* Cd3In2GeO8 in Cm, -1% uniaxial strain along [100]: MACE-MPA-0 (machine-learned potential) cell volume per atom 14.2 Å3/atom
* molybdenum phosphide (MoP) in P$\bar{6}$m2, biaxially strained by -0.8% in the (0001) plane: LDA cell volume per atom 13.8 Å3/atom [experiment: unstrained MoP (P-6m2): volume 14.35 Å³/atom (diffraction)]
* ordered Sn$_{0.5}$Ge$_{0.5}$O$_2$ in Pmn2$_1$, biaxially strained by -1% in the (010) plane: PBE cell volume per atom 11.1 Å3/atom
* intermetallic PdNi$_9$Al$_2$ in P4/mmm, biaxially strained by -2% in the (001) plane: PBE cell volume per atom 11.4 Å3/atom